First-principles data

r²SCAN gives TaRh2Al3 intermetallic in P4mm, #99 a ρ of 8.932 g cm⁻³, a ⟨dNN⟩ of 2.566 Å, a lattice parameter a of 2.986 Å, a length of lattice vector c of 9.752 Å and a mean distance d_avg of the 12 nearest atoms from the Rh site of 2.742 Å. PBEsol gives the beryllium mercury magnesium telluride BeHgMg2Te4 in R3m, #160 a hole effective mass (harmonic mean over directions) of 0.220 mₑ, a G_VRH of 13.93 GPa, a Hill Young's modulus EH of 37.54 GPa, an elastic stiffness c11 of 59.41 GPa and an elastic stiffness c12 of 28.24 GPa. r²SCAN predicts that AlB7N8 in P3m1, #156 ((0001)-plane biaxial strain: +1%, cell clamped out of plane) has a ⟨dNN⟩ of 1.576 Å, a smallest first-neighbour distance of boron of 1.533 Å and a maximum first-shell B–neighbour separation r_max of 1.618 Å. HSEsol gives Au5Cu intermetallic in P-62m, #189 a density of states within about 0.2 eV of the Fermi energy of 0.251 states/eV per atom. RPA@r²SCAN gives Y2BC3 in Imm2, #44 (remark: doubtful: the cell and its end members may not have kept one structure) an E_mix (ref. YB2 and YC2, both P6/mmm) of 225.9 meV per atom. PBEsol predicts that KH2I in Pmmn, #59 has a lowest ω_opt(Γ) (< 0 if imaginary) of -107.3 cm-1, an orientationally averaged electronic relative permittivity εr,∞ of 2.372 and a n_avg (long-wavelength limit, mean over directions) of 1.540. revTPSS gives L12 titanium trialuminide a volume of 15.4 Å^3/atom. r²SCAN gives LaCo2SiGe in I4mm, #107 (remark: without LO-TO splitting) a top zone-centre optical mode of 380 cm-1. PET-OMat-S (machine-learned potential) gives ordered MgS0.5Te0.5 in P3m1, #156 a volume of 28.3 Å^3/atom. r²SCAN predicts that CoNi3Te8 in R-3 has a ρ of 8.076 g cm⁻³, a ⟨dNN⟩ of 2.596 Å, a lattice parameter a of 8.974 Å, a length of lattice vector c of 11.11 Å, a Ni–neighbour distance averaged over the 6 closest atoms of 2.640 Å and a Co–neighbour distance averaged over the 6 closest atoms of 2.581 Å. SevenNet-l3i5 (machine-learned potential) predicts that the lanthanum gold oxide LaAuO3 in Ama2, #40 has an enthalpy of formation of -1.89 eV atom⁻¹. r²SCAN+D3(BJ) predicts that Ag2NaAsSe4 in I-4 (remark: doubtful) has a hole effective mass (harmonic mean over directions) of 1.208 mₑ. HSE06 predicts that the titanium tantalum nitride TiTaN in P4/nmm, #129 has a calculated band gap Eg of 0.00 eV. GAM gives KAlS2 in P-4m2 (remark: without LO-TO splitting) a top zone-centre optical mode of 459 cm-1. PBEsol gives NbGa3 intermetallic in I4/mmm, #139 (+0.8% axial strain in the [001] direction) a volume of 15.5 Å^3/atom. As measured, unstrained NbGa3 (I4/mmm) has a volume of 15.65 Å³/atom (293 K, diffraction). LDA gives the titanium molybdenum silicide Ti3MoSi2 in Cmmm, #65 a density of states within about 0.2 eV of the Fermi energy of 0.854 states/eV per atom. HSE06 predicts that SrMgZn in P4/nmm has a lowest ω_opt(Γ) (< 0 if imaginary) of 78.30 cm-1. HSE06 gives FeCd2Ag intermetallic in P4/mmm, #123 ((001)-plane biaxial strain: +3%, cell clamped out of plane) a lowest ω_opt(Γ) (< 0 if imaginary) of 67.06 cm-1. MACE-MPA-0 (machine-learned potential) gives TiCoPtGa intermetallic in I-4m2, #119 an enthalpy of formation of -0.67 eV atom⁻¹. PBEsol predicts that the barium lithium arsenide BaLi4As2 in R-3m, #166 has a lowest ω_opt(Γ) (< 0 if imaginary) of 77.38 cm-1. PBEsol predicts that Zn3Cd2S2Te3 in Cm, #8 has a volume of 26.4 Å^3/atom. r²SCAN predicts that the gold copper tin antimonide Au2Cu2SnSb in I4mm, #107 (-1% isotropic strain within the (001) plane) has a density of states within about 0.2 eV of the Fermi energy of 0.304 states/eV per atom, a ΔE vs. the undeformed cell of 0.949 meV per atom and a mean in-plane normal stress in the tension-positive convention of -0.608 GPa. r²SCAN gives Ga5NP4 in Imm2, #44 (lattice fixed to that of Al5NP4) a calculated band gap Eg of 0.62 eV. r²SCAN+D3(BJ) gives ordered HgSe0.5S0.5 in P1, #1 an electron effective mass of 0.60 mₑ. r²SCAN gives zircon-type LuVO4 in I41/amd (-1.2% uniaxial strain along [001]) a total (electronic + ionic) dielectric constant of 11.1. HSE06 predicts that the barium zinc silicide BaZnSi3 in I4mm, #107 (lattice fixed to that of BaZnAl3) has a calculated band gap Eg of 0.00 eV. optB86b-vdW gives SnSi2C in R3m, #160 a calculated band gap Eg of 0.00 eV. r²SCAN gives MgHgSn2As3P in P1, #1 a calculated band gap Eg of 0.33 eV. EAM (force field) predicts that TiPtAl intermetallic in P63/mmc, #194 (-1.2% axial strain in the [11-20] direction) (remark: without LO-TO splitting) has a top zone-centre optical mode of 307 cm-1. HISS gives the titanium iron hydride Ti2FeH2 in I4/mmm, #139 an elastic stiffness c33 of 327.4 GPa, an elastic stiffness c44 of 124.0 GPa, an isotropic Poisson ratio (VRH) of 0.235, a longitudinal wave speed cL in a polycrystal of 8.039 km/s, a transverse sound velocity vt of the polycrystalline aggregate of 4.733 km/s and an elastic Debye temperature θD of 746.2 K. vdW-DF3-opt2 gives RuPdAl2 intermetallic in P4/mmm, #123 a volume of 13.6 Å^3/atom. r²SCAN predicts that MnTe in F-43m (on the lattice of MgTe) has a net magnetic moment μ of 2.50 μB/atom.